ZrCuSiAs-type LaZnAsO by r2SCAN → atomic volume 19.0 Å^3/atom
Hf4Sn2N3 (P-6m2) by r2SCAN → atomic volume 15.6 Å^3/atom
Pb2HfO6 (Pbcn) by r2SCAN+rVV10 → atomic volume 13.1 Å^3/atom
Cs$_{2}$PbZnO$_{4}$ (Pc) by r2SCAN → atomic volume 20.5 Å^3/atom
ScCu$_{4}$As$_{2}$ (P4$_{2}$/mnm) by r2SCAN → atomic volume 14.5 Å^3/atom
Re$_{2}$Al (I4/mmm) by r2SCAN → atomic volume 14.2 Å^3/atom
NaPrBiScO6 (Pc) by r2SCAN → atomic volume 13.2 Å^3/atom
Na$_{3}$ScCl$_{6}$ (P6$_{3}$/mcm) by r2SCAN+rVV10 → atomic volume 24.4 Å^3/atom
K$_{2}$NH$_{2}$ (C2) by r2SCAN+rVV10 → atomic volume 26.3 Å^3/atom
Ba$_{7}$Ti$_{32}$TeO$_{72}$ (Amm2) by r2SCAN → atomic volume 12.5 Å^3/atom
Sr$_{16}$Ca$_{7}$AlVW$_{7}$O$_{48}$ (P1) by r2SCANh → atomic volume 13.5 Å^3/atom
Ta$_{2}$Mo$_{2}$O$_{11}$ (R$\bar{3}$m) by r2SCAN → atomic volume 15.7 Å^3/atom
V2Mo3O12 (P21/c) by r2SCAN+rVV10 → atomic volume 15.8 Å^3/atom
chalcopyrite ZnSiN$_{2}$ by r2SCAN+rVV10 → atomic volume 10.2 Å^3/atom
YHfN$_{2}$ (R$\bar{3}$m) by r2SCAN → atomic volume 12.9 Å^3/atom
Ba$_{4}$Nb$_{6}$O$_{19}$ (I23) by HSE06 → atomic volume 15.3 Å^3/atom
CaBeO$_{2}$ (I$\bar{4}$2d) by r2SCAN → atomic volume 10.1 Å^3/atom
Co$_{8}$N (Fm$\bar{3}$m) by r2SCAN → atomic volume 10.2 Å^3/atom
TaNiAl (Imma) by r2SCAN → atomic volume 13.8 Å^3/atom
Pd$_{6}$Hg$_{2}$Sb (Cmmm) by r2SCAN → atomic volume 17.4 Å^3/atom
Pt$_{4}$AgAu (P3m1) by r2SCAN → atomic volume 15.9 Å^3/atom
V$_{2}$Sb (I4/mmm) by r2SCAN → atomic volume 19.3 Å^3/atom
CdBrCl (Pnma) by r2SCAN+rVV10 → atomic volume 26.4 Å^3/atom
BeHgSi$_{2}$As$_{4}$ (I$\bar{4}$) by r2SCAN+rVV10 → atomic volume 21.1 Å^3/atom
K$_{2}$Zn$_{2}$PdO$_{4}$ (Pbam) by r2SCAN → atomic volume 18.6 Å^3/atom
MgSnI4 (P21/m) by r2SCAN → atomic volume 39.9 Å^3/atom
Sr$_{8}$Zn$_{15}$PdO$_{24}$ (Pm) by HSE06 → atomic volume 12.4 Å^3/atom
CaMg$_{2}$Cl$_{6}$ (P$\bar{3}$1m) by r2SCAN → atomic volume 23.6 Å^3/atom
ordered Cd$_{0.5}$Zn$_{0.5}$Te (I$\bar{4}$2d) by r2SCAN → atomic volume 31.9 Å^3/atom
BiBO3 (R-3c) by r2SCAN → atomic volume 13.0 Å^3/atom [expt.: BiBO3 (P21/c): volume = 13.07 Å³/atom (diffraction)]
Y$_{5}$TaWO$_{12}$ (C2) by r2SCAN → atomic volume 13.3 Å^3/atom
PdCu$_{2}$Be$_{3}$ (P$\bar{3}$m1) by r2SCAN → atomic volume 10.2 Å^3/atom